Computed values

[TASK] BaLuTe₂H (P4/mmm): average electron effective mass = 0.28 m_0
[SCAN] In₃Al₂PSb₄ (C2), -3% isotropic strain within the (001) plane (remark: doubtful): average electron effective mass = 0.15 m_0
[r²SCAN] YNbS₄ (C2/c): average electron effective mass = 0.43 m_0
[PBEsol] BeCd₃S₄ (I4̄2m), +1% strain applied along the [110] axis: average electron effective mass = 0.17 m_0
[MS0] MgCu₂I₄ (I4̄2m): average electron effective mass = 0.25 m_0
[PBEsol] Sc₂In₃BN₆ (P3m1): average electron effective mass = 0.37 m_0
[MS1] HfSnPtSe₆ (P3m1): average electron effective mass = 0.43 m_0
[PBEsol+D3(BJ)] Rb₂KCu₃As₂ (R3̄m): average electron effective mass = 0.46 m_0
[r²SCAN] Sn₃Si₂GeN₈ (Cm), at 10 gigapascals: average electron effective mass = 0.30 m_0
[r²SCAN] Mg2Hg2ZnTe5 (I-4m2), +1% biaxial strain in the (001) plane: average electron effective mass = 0.10 m_0
[SCAN+rVV10] TiPdPb (F-43m): average electron effective mass = 1.01 m_0
[HSE06+D3] tetragonal pentaerythritol (C₅H₁₂O₄), at 4 gigapascals: average electron effective mass = 0.77 m_0
[SG4] TaNbI₆Br₂ (C2), +1.5% strain applied along the [010] axis: average electron effective mass = 1.76 m_0
[SCAN] Li₂HCl (R3̄m), +3% isotropic strain within the (0001) plane: average electron effective mass = 0.49 m_0
[GFN1-xTB (tight binding)] boron phosphide (P6₃/mmc), -1.5% isotropic strain within the (0001) plane (remark: doubtful): average electron effective mass = 0.25 m_0; vs experimental value: unstrained BP (zincblende, F-43m): electron mass = 0.67 m_e (300 K)
[PBEsol] K2NaUI6 (Fm-3m) (remark: doubtful): average electron effective mass = 4.92 m_0
[HSE06] hafnium oxide (Pa3̄): average electron effective mass = 0.65 m_0
[mBJ] MoCl₆ (P3̄1m): average electron effective mass = 1.88 m_0
[HSE06] Bi2O2Se (I4/mmm), +0.75% uniaxial strain along [100]: average electron effective mass = 0.19 m_0; vs experimental value: unstrained Bi2O2Se (tetragonal anti-ThCr2Si2 type, I4/mmm): electron mass = 0.17 m_e (single crystal, in the basal plane, Shubnikov-de Haas)
[PBEsol] Bi₂SO₅ (P1), at 7.5 gigapascals: average electron effective mass = 0.49 m_0
[r²SCAN] Mg2GeS4 (P-3m1), on the lattice of Mg2SiS4: average electron effective mass = 0.30 m_0
[LDA] krypton (Fm3̄m), at 6 gigapascals: average electron effective mass = 0.32 m_0; vs experimental value: Kr (solid, Fm-3m) at ambient pressure: electron mass = 0.5 m_e (from Wannier series of methyl iodide impurity, impurity absorption spectra)
[LDA] Cd₄SSe₂Te (P4̄m2) (remark: doubtful: the gap is so narrow that the bands may be inverted): average electron effective mass = 0.04 m_0
[r²SCAN] LiLuNiGe (F4̄3m), with the lattice vectors of LiLuNiSi: average electron effective mass = 0.54 m_0
[PBEsol] In₂Al₃As₄Sb (Imm2): average electron effective mass = 0.05 m_0
[HLE16] KMgCuTe₂ (P2/c): average electron effective mass = 0.79 m_0
[r²SCAN] Al₅P₂AsSb₂ (Imm2): average electron effective mass = 0.27 m_0
[r²SCAN+rVV10] C₆H₄F₈N₂O₆ (P1̄), -0.5% strain applied along the [100] axis (remark: doubtful): average electron effective mass = 8.32 m_0
[r²SCAN+D3(BJ)] C₆H₈N₂O₂ (P2₁/c): average electron effective mass = 2.63 m_0
[revTPSS] SrNiSeO₆ (P312): average electron effective mass = 2.11 m_0
[r²SCAN+rVV10] GeSbF5 (P1) (remark: doubtful): average electron effective mass = 1.38 m_0
[r²SCAN] Pb₃Cd₂Se₅ (R3̄m), -1% strain applied along the [112̄0] axis: average electron effective mass = 0.19 m_0